{"formula": "PtNiAl2", "sg": "I4/mmm", "case": "neutral Pt-on-Ni antisite, 32-atom cell", "xc": "DFT (PBEsol)", "mean density of states in a window of roughly ±0.4 eV centred on EF [states/eV per atom]": 0.396}
{"formula": "GaBNP", "sg": "Pmn21", "case": "Mn substituting for B, 1 in 8", "xc": "r2SCAN meta-GGA", "cell length a [Å]": 3.232, "length of lattice vector b [Å]": 5.624, "unit-cell parameter c [Å]": 5.332, "mean dopant–nearest-neighbour distance [Å]": 1.910, "ΔV/V (per-atom volumes) [%]": 3.525}
{"formula": "ordered Mg0.5Zn0.5Se", "sg": "R3m, rhombohedral", "xc": "PBE0@PBE", "computed lowest direct band-gap energy E_dir [eV]": 3.345}
{"formula": "cadmium chloride", "sg": "P-4m2, tetragonal", "case": "nanosheet, 2-layer-thick film", "xc": "HSE06@PBE", "computed VBM–CBM gap [eV]": 4.65, "experiment": "bulk CdCl2 (phase not stated): band gap 6.7 eV (35 K, approximate, onset of interband transition above exciton peak, reflectance)"}
{"formula": "SiO2", "case": "(0001) film, about 7 Å thick, with S for the outermost O", "xc": "DFT (PBEsol)", "computed VBM–CBM gap [eV]": 2.76}
{"formula": "TiMo2WFe8", "sg": "P3m1", "xc": "DFT-LDA", "average volume per atom [Å^3/atom]": 11.4}
{"formula": "chalcopyrite silver aluminum telluride", "case": "Sn substituting for Al, 10% Sn doping", "xc": "DFT (PBE)", "remark": "doubtful: the moment doesn't fit the electron count, so bands are partly filled on this k-mesh", "net magnetic moment of the simulation cell (spin only) [μB]": 0.749, "largest single-site spin moment (m_max) [μB]": 0.099}
{"formula": "corundum-type In2O3", "sg": "R-3c", "case": "(0001) surface, 9.7 Å film", "xc": "DFT-LDA", "ionisation energy [eV]": 7.17, "experiment": "In2O3 (Ia-3): ionisation energy 8.15 eV"}
{"formula": "ordered In0.5Ga0.5N", "sg": "R3m, rhombohedral", "case": "(11-20) face, t_film = 6.8 Å", "xc": "DFT (PBE)", "ionisation energy [eV]": 5.35}
{"formula": "lithium hydroxide", "sg": "P4/nmm, tetragonal", "case": "nanosheet, 2-layer-thick film", "xc": "SevenNet-l3i5+D3(BJ) (machine-learned potential)", "cleaving energy [J m⁻²]": 0.46}
{"formula": "Zr3TaC4", "sg": "Pm-3m, cubic", "xc": "PW91", "mean density of states in a window of roughly ±0.4 eV centred on EF [states/eV per atom]": 0.220}
{"formula": "SnSi2Ge3", "sg": "I-4m2, tetragonal", "case": "neutral Si monovacancy, 30-atom host supercell, chemical potentials taken from the elemental phases", "xc": "DFT (PBEsol)", "formation enthalpy [eV]": 2.13}
{"formula": "alpha-germanium telluride", "sg": "R3m, rhombohedral", "case": "(11-20) face, t_film = 10.4 Å", "xc": "rSCAN", "ionisation energy [eV]": 4.88}
{"formula": "SnPtTe4", "sg": "P2/m, monoclinic", "xc": "PBE+D3(BJ)", "mean density of states in a window of roughly ±0.4 eV centred on EF [states/eV per atom]": 0.402}
{"formula": "IrO2", "sg": "Pa-3", "case": "(001) surface, 9.7 Å film", "xc": "SevenNet-0 (machine-learned potential)", "E_surf [J m⁻²]": 1.04}
{"formula": "CsAgF3 perovskite", "sg": "I4/mcm, tetragonal", "xc": "PET-MAD-S 1.6 (machine-learned potential)", "remark": "doubtful", "average volume per atom [Å^3/atom]": 17.3, "experiment": "volume 17.94 Å³/atom (diffraction)"}